Calculated properties

HSE03 predicts that AgGaTeS [I2$_1$2$_1$2$_1$, #24] (at the lattice parameters of AgInTeS) has a calculated bandgap of 1.0 eV.
PBEsol+D3(BJ) predicts that Cu$_3$As [Pm$\bar{3}$m, #221] has a calculated bandgap of 0.6 eV.
HSE predicts that Ta$_2$Ru [C2/m, #12] has a calculated bandgap of 0.0 eV.
HISS predicts that MnAlB [C2/m, #12] (+3.6% (001) biaxial strain) has a calculated bandgap of 0.6 eV.
HSE gives B$_4$N$_3$P [Amm2, #38] a calculated bandgap of 1.4 eV.
mBEEF predicts that ordered Hf$_{0.5}$Ti$_{2.5}$Ga$_2$ [P4/m, #83] has a calculated bandgap of 0.0 eV.
As measured, SnO2 (phase not stated) has a band gap of 3.5 eV (before swift heavy ion irradiation). HSE predicts that SnO$_2$ [I$\bar{4}$2d, #122] has a calculated bandgap of 4.1 eV.
HISS predicts that LaIr$_2$Zn$_2$ [I4/mmm, #139] (+3.6% shear deformation between [100] and [001]) has a calculated bandgap of 0.0 eV.
HSE gives cubic pyrochlore Ca$_2$Ta$_2$O$_7$ a calculated bandgap of 3.8 eV.
Experiment gives Ba2In2O5 (Ima2) an optical gap of 2.94 eV (at an unstated temperature, by diffuse reflectance spectroscopy, on a polycrystal). HSE gives Ba$_2$In$_2$O$_5$ [Ima2, #46] a calculated bandgap of 2.2 eV.
WC predicts that TaNbW2 [Fm-3m] has a calculated bandgap of 0.0 eV.
HSE gives YMnFeGe$_2$ [I$\bar{4}$m2, #119] (-0.75% (001) biaxial strain) a calculated bandgap of 0.0 eV.